| compound | space group | system | experimental value | method | remark | atomic volume [Å^3/atom] |
|---|---|---|---|---|---|---|
| SrMoO3 | Imma | -0.8% biaxial strain in the (001) plane | - | r2SCAN | - | 12.4 |
| trigonal Ge2SnS3 | P-3m1 | - | - | LDA | - | 19.9 |
| tetragonal RuSn2 | I4/mcm | -2.4% uniaxial strain along [100] | unstrained RuSn2 (I4/mcm): volume = 19.37 Å³/atom (diffraction) | PET-OMat-S (machine-learned potential) | - | 19.9 |
| tetragonal PbMgS2 | I-42d | - | - | r2SCAN | - | 28.2 |
| scheelite-type ScVO4 | - | -1.6% uniaxial strain along [110] | unstrained ScVO4 (I41/amd): volume = 11.72 Å³/atom (diffraction) | r2SCAN | - | 10.5 |
| rhombohedral ordered Mg0.2Cd0.8S0.8Te0.2 | R3m | +2.4% uniaxial strain along [0001] | - | HISS | - | 26.5 |
| Ta3SnGe5 | C2 | - | - | PBEsol | - | 16.6 |
| trigonal HfS2O6 | P-3m1 | - | - | rev-vdW-DF2 | doubtful: two programs disagree under rev-vdW-DF2 | 14.7 |
| tetragonal ordered BaIn2.5Al1.5 | P-4m2 | -0.75% biaxial strain in the (001) plane | - | PBEsol | - | 26.4 |
| Eu3SnZnTe5 | R3m | +3% biaxial strain in the (0001) plane | - | PBEsol | - | 31.3 |
| rhombohedral ordered Hf0.2Zr0.4Ti0.4O2 | R3m | at 15 GPa | - | PBEsol | - | 9.6 |
| orthorhombic C2H3P5O2 | P212121 | - | - | LDA | - | 14.2 |
| rhombohedral ScTlS2 | R-3m | - | - | MACE-MPA-0 (machine-learned potential) | - | 23.7 |
| Rh7Ag | Fm-3m | - | - | MS-PBEl | - | 14.0 |
| Na2AgAuTe2 | P-6m2 | - | - | PET-OMat-S (machine-learned potential) | - | 27.6 |
| monoclinic MgVSe2 | C2/m | - | - | LDA | - | 18.6 |
| hexagonal Mo4GeC2As | P-6m2 | - | - | r2SCAN | - | 13.3 |
| CaPb2S3 | P-3m1 | - | - | HSE06 | - | 25.6 |
| BaCdZnBi2 | Cmc21 | - | - | r2SCAN | - | 32.0 |
| monoclinic Ba3Al2In4 | C2/m | at 1.5 GPa | - | SevenNet-l3i5 (machine-learned potential) | - | 31.5 |
| Bi2Te3 | P-3m1 | -2% biaxial strain in the (0001) plane | unstrained Bi2Te3 (R-3m): volume = 33.95 Å³/atom (diffraction) | r2SCAN+D3(BJ) | - | 34.8 |
| rhombohedral CaPd4O8 | R-3m | - | - | MACE-MPA-0 (machine-learned potential) | - | 14.3 |
| trigonal Lu2CN2O2 | P-3m1 | - | - | MACE-MPA-0 (machine-learned potential) | - | 13.2 |
| monoclinic PdAgF4 | C2/m | - | - | PBEsol | - | 14.4 |
| orthorhombic SrPbSnO4 | Cmcm | - | - | HSE06 | - | 15.0 |
| Ba3IrO6 | C2/m | +2.4% biaxial strain in the (010) plane | - | PBEsol | - | 16.8 |
| trigonal CoNi3Cu2 | P-3m1 | - | - | EAM (force field) | - | 11.2 |
| RuB | P-6m2 | at 6 GPa | - | PBEsol | - | 9.7 |
| InGa3Al2N6 | C222 | - | - | LDA | - | 11.5 |
| Zr6MoCu | Pmmm | - | - | BEEF-vdW | - | 20.8 |
| monoclinic Cd2SO4 | P2/c | - | - | r2SCAN+D3(BJ) | - | 16.1 |
| TaFeGa5 | P4/mmm | - | - | PBEsol | - | 15.0 |